Calculated properties

| compound | space group | system | method | remark | result | experiment |
|---|---|---|---|---|---|---|
| MgCePd₂P₂ | P3̄m1, No. 164 | lattice parameters set to MgCeNi₂P₂ values | PBEsol | doubtful: the gap is so narrow that the bands may be crossed or inverted | calculated smallest direct gap 0.116 eV | - |
| beta-PbO | Pbcm | -1% uniaxial strain along [010] | DD-RSH-CAM | - | calculated smallest direct gap 3.529 eV; median energy of the optical transitions 6.318 eV | unstrained PbO (P4/nmm): smallest direct gap = 2.84 eV (300 K, optical absorption) |
| Tl2CdGeS4 | I-42m | - | WC | - | calculated smallest direct gap 0.822 eV | - |
| B₅AlN₄P₂ | R3, No. 146 | (0001) in-plane biaxial strain of +0.5% | LDA | - | calculated smallest direct gap 2.536 eV | - |
| Rb2O8IBr | I-4m2 | at 10 GPa | r2SCAN | - | calculated smallest direct gap 3.217 eV | - |
| MgTe | F-43m | - | LDA | - | calculated smallest direct gap 2.389 eV | band gap = 3.4 eV (zincblende, direct, low temperature) |
| Zr₂Pt₂S₆TeSe | P1, No. 1 | - | HSE06+D3(BJ) | - | calculated smallest direct gap 1.247 eV; hole mass (harmonic mean over directions) 0.520 m_e | - |
| GaAl₄PAs₄ | Imm2, No. 44 | - | DD-RSH-CAM | - | calculated smallest direct gap 2.251 eV | - |
| SrZnGeSe₄ | Ama2, No. 40 | - | DD-RSH-CAM | - | calculated smallest direct gap 2.951 eV | - |
| CuGa4AlTe8 | P-42m | -1.5% uniaxial strain along [001] | HSE06 | - | calculated smallest direct gap 1.112 eV; median energy of the optical transitions 4.729 eV | - |
| BaAu2HfSe4 | I222 | - | HSE06 | - | calculated smallest direct gap 2.347 eV | - |
| bcc Ar | - | - | rVV10 | - | calculated smallest direct gap 8.340 eV | Ar (Fm-3m): band gap = 14.2 eV (exciton series limit in absorption and reflection) |
| NaClF | I4/mmm, No. 139 | - | B1WC | - | calculated smallest direct gap 3.680 eV | - |
| LiYBr₄ | P2/m, No. 10 | - | LDA (VWN) | - | calculated smallest direct gap 2.944 eV | - |
| Cs₂Te₃ | Cmc2₁, No. 36 | +2% uniaxial deformation along [100] | HSE06@PBE | - | calculated smallest direct gap 1.131 eV | - |
| Au₂CdPbS₄ | Pmn2₁, No. 31 | - | SCAN | - | calculated smallest direct gap 0.671 eV | - |
| LaY₂O₄I | P4/mmm, No. 123 | lattice parameters set to LaBi₂O₄I values | r2SCAN | - | calculated smallest direct gap 2.678 eV | - |
| ZnSnSeTe | P3m1, No. 156 | - | TASK | doubtful: the gap is so narrow that the bands may be crossed or inverted | calculated smallest direct gap 0.199 eV | - |
| SOCl₂ | P2₁/m, No. 11 | - | PBEsol+D3(BJ) | - | calculated smallest direct gap 3.524 eV | - |
| BaSrSbBr | R3m, No. 160 | lattice parameters set to BaSrSbI values | DSH | - | calculated smallest direct gap 2.345 eV | - |
| AsCl₃ | R3̄, No. 148 | 6 GPa | HSE06+D3 | - | calculated smallest direct gap 4.429 eV | - |
| CuAlF₄ | P4̄3m, No. 215 | - | GW (G0W0@LDA) | - | calculated smallest direct gap 4.210 eV | - |
| MnGeO₂ | Cmc2₁, No. 36 | (010) in-plane biaxial strain of -1% | rev-vdW-DF2 | - | calculated smallest direct gap 0.810 eV | - |
| Cd₂Hg₂ZnSe₃S₂ | Cm, No. 8 | (100) biaxial strain, ε∥ = +2%, ε⊥ = 0 | HSE06 | - | calculated smallest direct gap 0.928 eV; energy relative to the unstrained cell 7.457 meV/atom; mean in-plane stress, positive in tension 2.322 GPa | - |
| KBa₂BiO₅ | Immm, No. 71 | (010) biaxial strain, ε∥ = -1.5%, ε⊥ = 0 | HSE06 | - | calculated smallest direct gap 3.303 eV; energy relative to the unstrained cell 5.731 meV/atom; mean in-plane stress, positive in tension -3.389 GPa | - |
| Cs₃SO₄H | P4̄3m, No. 215 | -1% uniaxial deformation along [111] | LDA | - | calculated smallest direct gap 2.752 eV | - |
| C₃H₅N₉ | P1̄, No. 2 | (001) in-plane biaxial strain of +2% | HISS | - | calculated smallest direct gap 5.379 eV; hole mass (harmonic mean over directions) 5.263 m_e | - |
| Ti₃Pt₄Bi₄ | I4̄2m, No. 121 | (100) in-plane biaxial strain of -1% | HSE06 | - | calculated smallest direct gap 1.512 eV; energy relative to the unstrained cell 2.119 meV/atom; mean in-plane stress, positive in tension -1.425 GPa | - |
| TiO₂ | Cmc2₁, No. 36 | - | MGGAC | - | calculated smallest direct gap 4.116 eV | TiO2 (anatase, I41/amd): smallest direct gap = 3.98 eV (experiment quoted from earlier work) |
| Ba₂Pd₂TeSeO₁₂ | C2, No. 5 | lattice parameters set to Ca₂Pd₂TeSeO₁₂ values | HSE06 | - | calculated smallest direct gap 3.430 eV; hole mass (harmonic mean over directions) 1.786 m_e | - |
| RbScS₂ | P6₃/mmc, No. 194 | lattice parameters set to CsScS₂ values | optB88-vdW | - | calculated smallest direct gap 2.138 eV | - |
| InNbP₂O₈ | C2/m, No. 12 | - | Hartree-Fock | - | calculated smallest direct gap 9.514 eV | - |